Computed values

[r2SCAN ΔSCF with a full core hole] H2N–Si–NH–Si–Br dimers at +1.5% strain: ΔEB(Si 2p) of the right atom = 1.34 eV
[r²SCAN] Cl5 Cs3 Mg1 [I4/mcm]: electronic contribution to the dielectric constant from r2SCAN = 2.51
[r2SCAN+rVV10] C8 Pb2 Zr9 [R-3m]: atomic volume = 15 A^3/atom
[r2SCAN+rVV10] zinc carbodiimide [I-42d]: atomic volume = 13 A^3/atom; vs expt.: volume = 13.16 Å³/atom (293 K, diffraction)
[PBEsol] CaHPO4 [P21]: net spin moment = 0.0 μ_B/atom
[r²SCAN] Ge1 Rh1 Sr1 [Pnma], (0 0 1) facet: E_vac − EF = 2.5 eV
[r²SCAN] Np1 Te2 [Immm]: max. atomic moment = 3.73 Bohr magnetons, unsigned degree of spin polarisation at EF = 80 %
[r²SCAN] Li4 S2 Si1 Te2 [Pnma]: computed band gap = 2.0 eV
[r²SCAN] As1 Ca1 Pd9 [P4mm]: atomic volume = 16 A^3/atom
[r2SCAN+rVV10, against HSE06's band edges] As1 Ca1 Na1 [Pnma], H(i) center: defect donor level below the conduction band edge = 1.12 eV, interstitial hydrogen acceptor energy EA − EV = 0.73 eV, trap depth of the deepest defect level, relative to the nearest band edge = 0.73 eV
[r²SCAN] Ba4RhPt3 [P-3m1]: net spin moment = 0.0 μ_B/atom
[r2SCAN+rVV10] Au1 In1 [Cmcm], (1 1 0) facet: surface energy γ = 0.9 J m⁻²
[RPBE] CaAuAl2 [Cmcm], (010) surface (remark: on (010), nearest to Al): DFT-RPBE N2 dissociation barrier starting from the gas-phase molecule = 0.83 eV, dissociation barrier of adsorbed N2 (RPBE) = 1.02 eV, DFT-RPBE transition state energy for dissociative chemisorption of N2 = 0.83 eV, RPBE energy of N2 fragments coadsorbed on neighboring sites = 0.23 eV
[our DFT code (LDA, rigid bands)] H/Si3/H slab (ε = +1%, electron sheet density ns = 6×10¹² cm⁻²): Stark-effect gap shift ΔEg = -13 meV, V_gate = 0.967 V, t_CET = 1.80 nm
[VASP (PBEsol with hybrid band edges)] WSe2:Ta (35% WS2, [Ta] = 10^19 cm⁻³, growth temperature 900 °C, anion share 0.6) (remark: an upper limit): common logarithm of the compensating charge per cubic centimetre = 12
[Quantum ESPRESSO (PBE, equivalent core)] H3CO–Si(O)–NH–Si–Cl dimer under +1% strain: ΔBE(N 1s) = -0.47 eV, shift in 2p binding energy of the Si atom on the left = 1.92 eV
[our DFT code (r2SCAN)] CuGaSe2, doped with 10^20.2 cm⁻³ Zn, grown at 800 °C with anion share 1 and copper share 1: acceptor level measured from the valence-band edge = 0.0408 eV
[r²SCAN] B4 Sc1 W1 [Immm]: net spin moment = 0.0 μ_B/atom
[PBEsol] Cu1 Ho2 Ni1 Sb2 [P-4m2] (remark: 4f levels left out): computed band gap = 0.0 eV
[DD-r2SCANH] magnesium aluminium oxide spinel: DD-r²SCANH Eg(min. direct) − Eg(fundamental) = 0.01 eV
[r²SCAN] La1 Mg1 Pt1 [P-62m], (11-21) facet: surface energy γ = 1.0 J m⁻²
[r²SCAN] actinium [Fm-3m]: net spin moment = 0.0 μ_B/atom
[HSE06] silver tantalate [R-3c]: computed band gap = 3.4 eV
[r²SCAN] K1 Nd1 O6 Ti2 [P2/m]: atomic volume = 15 A^3/atom
[DD-r2SCANH with spin-orbit coupling] Hg1 O2 Zn1 [P63/mmc]: computed band gap = 2.5 eV
[r²SCAN] Be12 Ca2 Hf5 [R-3m], without spin polarization: atomic volume = 15 A^3/atom
[r2SCAN+U] Li1 Ni3 O6 [C2/m] (remark: the magnetic order is undecided): max. atomic moment = 0.93 Bohr magnetons, spontaneous magnetization = 0.12 T, energy gain of the FM state over the most stable alternative spin configuration = 0.0 meV per magnetic atom
[PBE] Ag3 Cs1 Pt2 [P6/mmm], (11-21) facet: surface energy γ = 0.4 J m⁻²
[r2SCAN+rVV10] Bi1 H1 Pd3 [Pm-3m]: ρ = 12.41 g/cm^3, energy above the lowest-energy combination of other phases = 35 meV/atom, crystal binding energy relative to isolated atoms = 3.82 eV/atom, DOS at EF = 0.60 per eV per atom
[r2SCAN+rVV10] As1 Th1 Zr1 [I4/mmm]: net spin moment = 0.0 μ_B/atom
[r²SCAN] H5 Rb3 Zn1 [I4/mcm]: net spin moment = 0.0 μ_B/atom
[HSE06] wulfenite (lead molybdenum oxide) [I41/a]: computed smallest valence-to-conduction band separation at the same k-point = 3.76 eV